First-principles data

According to r²SCAN+rVV10, CdGa4Bi4S [R3m] has a density of 6.91 g/cm³, a cohesive energy of 2.79 eV/atom and a states at Fermi level of 0.02 per eV per atom.

At the phonons alone in r²SCAN, at 300 K level, Tb3Cu4Sn2Ge2 [Immm] shows a mean free path of electrons at 300 K in r2SCAN of 16.6 nm.

At the Boltzmann equation in r²SCAN+rVV10 level, W5N6 [P63/mcm] (remark: without scattering by electrons; metallic, and in good metals electrons carry most of the heat; the lattice part leaves out scattering by electrons, so may be too high) shows a ratio of the best direction's lattice thermal conductivity to the worst's at 300 K by the Boltzmann equation in r2SCAN of 1.32, a lattice thermal conductivity in its worst direction at 300 K by the Boltzmann equation in r2SCAN of 46.93 W/(m K), a mean lattice thermal conductivity at 300 K by the Boltzmann equation in r2SCAN of 56.98 W/(m K) and a mean lattice thermal conductivity in r2SCAN with dispersion forces at 300 K in grains of 20 nm of 10.0 W/(m K).

According to phonons alone in r²SCAN, at 300 K, LaNi2AsN [Cmcm] has a mean free path of electrons at 300 K in r2SCAN, with any correction for spin-orbit coupling of 4.3 nm and a phonon-limited resistivity at 300 K of 38.25 μΩ cm. In experiments on it, the resistivity is 350 μΩ cm (polycrystal, 295 K, DC resistivity).

According to r²SCAN, Cs2Ti2O5 [C2/m] has a density of 4.54 g/cm³, an energy above competing phases of -16 meV/atom and a cohesive energy of 5.67 eV/atom.

According to HSE06, on the structure from r²SCAN, of the electrons alone, at long wavelengths, Gd3Ga5O12 [Ia-3d] has a birefringence of 0.000 and a refractive index of 1.935. In experiments on it, the refractive index is 1.975 (garnet, at 589 nm).

According to PBEsol+U+V, V3MoO6 [R3] (element: V) has a mean U by linear response of 6.10 eV, a mean V to the ligands by linear response of 1.10 eV and a d share of the valence-band top by PBEsol+U+V of 58 %.

According to r²SCAN+rVV10, ZrSnSe4 [Imm2] has a lattice thermal conductivity along a at 300 K by the Boltzmann equation in r2SCAN of 5.23 W/(m K), a lattice thermal conductivity along b at 300 K by the Boltzmann equation in r2SCAN of 3.11 W/(m K), a lattice thermal conductivity along c at 300 K by the Boltzmann equation in r2SCAN of 0.86 W/(m K), a free path beyond which half of the heat is carried at 300 K by the Boltzmann equation in r2SCAN of 29.7 nm, a mean lattice thermal conductivity with one isotope of each element at 300 K by the Boltzmann equation in r2SCAN of 3.10 W/(m K) and a share of the heat-carrying phonons' scattering that is by four-phonon collisions at 300 K by the Boltzmann equation in r2SCAN of 10.9 %.

At the r²SCANh level, scheelite-type BaWO4 shows a magnetic moment of 0.00 μB/atom.

According to r²SCAN, the (100) surface of CdP2 [Pna21] has a surface energy of 0.49 J/m2.

According to HSE06+D3, BiAl2S4 [P4/nnc] has a volume of 22.6 Å³/atom.

At the r²SCAN+rVV10 level, Zn2P2S6 [C2/m] shows a formation energy of -0.53 eV/atom.